{"formula": "MnFeGa2", "sg": "Pmmm", "xc": "r2SCAN meta-GGA", "shear modulus [GPa]": 69, "Young's modulus [GPa]": 173}
{"formula": "SrAl2Ge2", "sg": "P-3m1", "xc": "r2SCAN meta-GGA", "volume [Å³/atom]": 23.1}
{"formula": "ordered W0.75Mo0.25", "sg": "Fm-3m", "xc": "r2SCAN+rVV10", "surface energy of the lowest termination of the easiest face [J/m²]": 3.45, "work function of the lowest termination of the easiest face [eV]": 4.67}
{"formula": "Sr2Ru3O8", "sg": "C2/m", "xc": "r2SCAN meta-GGA", "shear modulus [GPa]": 30, "Young's modulus [GPa]": 85}
{"formula": "Sc2VTe4", "sg": "C2/m", "xc": "r2SCAN meta-GGA", "magnetic moment [μB/atom]": 0.00}
{"formula": "CeCoIn5", "sg": "P4/mmm", "xc": "r2SCAN meta-GGA", "bulk modulus [GPa]": 65, "expt.": "bulk modulus 78.2 GPa (tetragonal HoCoGa5 type, powder, 295 K, high-pressure x-ray diffraction)"}
{"formula": "TiFe2Al5(001) surface", "sg": "I4/mmm", "xc": "r2SCAN meta-GGA", "surface energy [J/m2]": 1.93}
{"formula": "Li3CuO3", "sg": "P4_2/mnm", "xc": "HSE06 hybrid DFT", "theoretical band gap [eV]": 2.94, "expt.": "Li3CuO3 (phase not stated): band gap 0.88 eV (298 K, n-type)"}
{"formula": "TbFe2GeN", "sg": "Cmcm", "xc": "r2SCAN meta-GGA", "bulk modulus [GPa]": 139}
{"formula": "Pd5Ga3(201) surface", "sg": "Pbam", "xc": "RPBE", "adsorption energy of whole O2 in RPBE [eV]": -0.66}
{"formula": "LaPr3Co8P8(001) surface", "sg": "P4/mmm", "xc": "r2SCAN meta-GGA", "adsorption energy of H by r2SCAN [eV]": -0.61}
{"formula": "Pd5S2", "sg": "C2/c", "xc": "r2SCAN meta-GGA", "bulk modulus [GPa]": 133}
{"formula": "Sr3CoGaO6", "sg": "R-3c", "case": "no spin", "xc": "r2SCAN meta-GGA", "shear modulus [GPa]": 74.4, "Young's modulus [GPa]": 188}
{"formula": "KTl2CuO2", "sg": "Pnnm", "xc": "r2SCAN+rVV10", "volume [Å³/atom]": 21.9}
{"formula": "beta-Si3N4", "case": "H interstitial", "xc": "r2SCAN, against HSE06's band edges", "defect's donor level, below the conduction-band bottom [eV]": 2.41, "defect's deepest level, from the nearer band edge [eV]": 2.41, "defect's acceptor level, above the valence-band top [eV]": 3.36, "formation energy of interstitial H⁺ at the valence-band top [eV]": -0.67}
{"formula": "ZrAu", "sg": "P4/mmm", "xc": "r2SCAN meta-GGA", "volume [Å³/atom]": 19.7}
{"formula": "c-BN", "case": "Fe substituting for B", "xc": "r2SCAN, against HSE06's band edges", "defect's donor level, below the conduction-band bottom [eV]": 3.45, "defect's acceptor level, above the valence-band top [eV]": 3.66, "defect's deepest level, from the nearer band edge [eV]": 2.34}
{"formula": "ordered In0.25Al0.75Sb", "sg": "P-43m", "xc": "r2SCAN meta-GGA", "formation energy [eV/atom]": -0.25}
{"formula": "Zr6Co2N(001) surface", "sg": "C2/m", "xc": "r2SCAN meta-GGA", "work function [eV]": 2.96}
{"formula": "CsAuI2Br", "sg": "I4/mmm", "xc": "r2SCAN+rVV10", "density [g/cm³]": 5.79, "energy above competing phases [meV/atom]": -1, "cohesive energy [eV/atom]": 2.69}
{"formula": "La5B4N9", "sg": "Pbcm", "xc": "an optimally tuned hybrid (PBE-based)", "tuned share of exact exchange at short range [%]": 16.1, "spread of the Wannier function that it's tuned on [Å²]": 2.37}
{"formula": "ZrSnO4", "sg": "P2/c", "case": "neutral missing O atom", "xc": "HSE06 hybrid DFT", "change of the net moment by a vacancy [μB]": 0.00}
{"formula": "RaCa2O3", "sg": "P-3m1", "xc": "HSE06 hybrid DFT", "theoretical band gap [eV]": 3.66}
{"formula": "In2SnS", "sg": "I-42d", "xc": "HSE06 hybrid DFT", "theoretical least direct gap [eV]": 0.27, "theoretical band gap with spin-orbit coupling [eV]": 0.19}